{"compound": "CaMg5Bi4", "space_group": "P-3m1", "method": "r2SCAN+rVV10", "shear modulus [GPa]": 21, "Young's modulus [GPa]": 54}
{"compound": "Li8In3", "space_group": "R-3m", "method": "r2SCAN+rVV10", "density [g/cm³]": 3.32, "energy above competing phases [meV/atom]": 6, "cohesive energy [eV/atom]": 2.19, "states at Fermi level [per eV per atom]": 0.36}
{"compound": "Cu2ZnSnTe2Se2", "space_group": "P1", "method": "r2SCAN+rVV10", "net magnetic moment [μB per atom]": 0.00}
{"compound": "Li2Si2O5", "space_group": "Ccc2", "measured": "volume = 11.23 Å³/atom (293 K, diffraction)", "method": "HSE", "volume [Å³ per atom]": 11.3}
{"compound": "Ti4MoC4N", "space_group": "R-3m", "method": "r²SCAN", "density [g/cm³]": 5.79, "energy above competing phases [meV/atom]": 57, "cohesive energy [eV/atom]": 6.96, "states at Fermi level [per eV per atom]": 0.34}
{"compound": "Y2GeI2", "space_group": "R-3m", "method": "G₀W₀@HSE06 with spin-orbit coupling", "inversion energy by G0W0 (negative if inverted) [eV]": 1.25, "margin of the class by G0W0 [eV]": 1.25}
{"compound": "BaLaMgRuO6", "space_group": "R3", "method": "r²SCAN", "formation energy [eV per atom]": -2.65}
{"compound": "Y3N2", "space_group": "R-3m", "method": "r2SCAN+rVV10", "shear modulus [GPa]": 50, "Young's modulus [GPa]": 128}
{"compound": "In2MoO6", "space_group": "P42/mnm", "method": "HSE", "lattice thermal conductivity along a at 300 K by the Boltzmann equation in HSE06 [W/(m K)]": 6.02, "lattice thermal conductivity along b at 300 K by the Boltzmann equation in HSE06 [W/(m K)]": 6.02, "lattice thermal conductivity along c at 300 K by the Boltzmann equation in HSE06 [W/(m K)]": 5.56, "free path beyond which half of the heat is carried at 300 K by the Boltzmann equation in HSE06 [nm]": 14.2, "mean lattice thermal conductivity with one isotope of each element at 300 K by the Boltzmann equation in HSE06 [W/(m K)]": 5.89, "share of the heat-carrying phonons' scattering that is by four-phonon collisions at 300 K by the Boltzmann equation in HSE06 [%]": 9.9}
{"compound": "Ba2CuO2Cl", "space_group": "R-3m", "system": "wavelength: 248, thickness: 2000, diameter: 80, bias: 5, gap: HSE06, bands: semilocal, electron mobility: 11, permittivity: 11", "method": "a device simulation on DFT inputs", "remark": "with an input set by hand", "mobility of electrons in the photodiode [cm²/(V s)]": 11.0}
{"compound": "Ba7SiN6", "space_group": "Pbcn", "method": "r²SCAN", "shear modulus [GPa]": 25, "Young's modulus [GPa]": 66}
{"compound": "AgCuHgSnS4", "space_group": "I-4", "method": "r2SCAN+rVV10", "density [g/cm³]": 5.69, "energy above competing phases [meV/atom]": 15, "cohesive energy [eV/atom]": 3.32}